DFT results

When SnSi₃O₈ [C2, No. 5] is calculated with PBEsol (remark: without LO-TO splitting), the top zone-centre optical mode is 1161 cm^-1. We ran SevenNet-l3i5 (machine-learned potential) on Ag9InSnSb [P4mm] (remark: without LO-TO splitting) and found that its top zone-centre optical mode is 126 cm^-1. We ran GFN1-xTB (tight binding) on NbMoS2Se2 [P3m1] (remark: without LO-TO splitting) and found that its top zone-centre optical mode is 362 cm^-1. We ran SevenNet-0 (machine-learned potential) on Li2PbTa2O7 [I4/mmm] (remark: without LO-TO splitting) and found that its top zone-centre optical mode is 765 cm^-1. We ran PBE+D3(BJ)-ATM on osbornite (TiN) (-1% uniaxial strain parallel to [001]) (remark: without LO-TO splitting) and found that its top zone-centre optical mode is 561 cm^-1. When MgZnO2 [R3m] (-0.8% biaxial strain in the (0001) plane) is calculated with PBE (remark: without LO-TO splitting), the top zone-centre optical mode is 534 cm^-1. Measurements on unstrained SrTiO3 (cubic perovskite, Pm-3m) find a highest zone-centre phonon of 544 cm⁻¹ (single crystal, 300 K, infrared ellipsometry). We ran rigid-ion Morse (force field) on cubic SrTiO3 [Pm-3m] (+2.4% biaxial strain in the (110) plane) (remark: without LO-TO splitting) and found that its top zone-centre optical mode is 686 cm^-1. When In₄TeSe₂S [P3m1, No. 156] is calculated with PBE+D3(BJ) (remark: without LO-TO splitting), the top zone-centre optical mode is 244 cm^-1. When HgZnAsI [P3m1] (on the lattice of CdZnAsI) is calculated with PET-MAD-S 1.6+D3(BJ) (machine-learned potential) (remark: without LO-TO splitting), the top zone-centre optical mode is 252 cm^-1. We ran LDA on alpha-PbO [P4/nmm] (-1.5% biaxial strain in the (001) plane, other dimensions held) (remark: without LO-TO splitting) and found that its top zone-centre optical mode is 468 cm^-1. When HfSiSe [P4/nmm, No. 129] is calculated with vdW-DF-cx (remark: without LO-TO splitting), the top zone-centre optical mode is 342 cm^-1. We ran EAM (force field) on NiPtAl₆ [P6̄m2, No. 187] (remark: without LO-TO splitting) and found that its top zone-centre optical mode is 260 cm^-1. We ran LDA on HfZrS₄ [P3̄m1, No. 164] (biaxially strained by +4.5% in the (0001) plane) (remark: without LO-TO splitting) and found that its top zone-centre optical mode is 309 cm^-1. Experiment gives GaN (P63mc) a highest zone-centre phonon of 692 cm⁻¹ (300 K, inelastic x-ray scattering). When wurtzite GaN is calculated with PBEsol (remark: without LO-TO splitting), the top zone-centre optical mode is 678 cm^-1. We ran PBEsol on GaAl₂As₂Sb [Imm2, No. 44] (remark: without LO-TO splitting) and found that its top zone-centre optical mode is 347 cm^-1. When Hf₂Au [I4/mmm, No. 139] (biaxially strained by +0.75% in the (001) plane) is calculated with PET-MAD-S 1.6 (machine-learned potential) (remark: without LO-TO splitting), the top zone-centre optical mode is 158 cm^-1.